Computed values

PBEsol run on sphalerite zinc telluride finished: theoretical band gap Eg = 0.98 eV; vs observed: band gap = 2.26 eV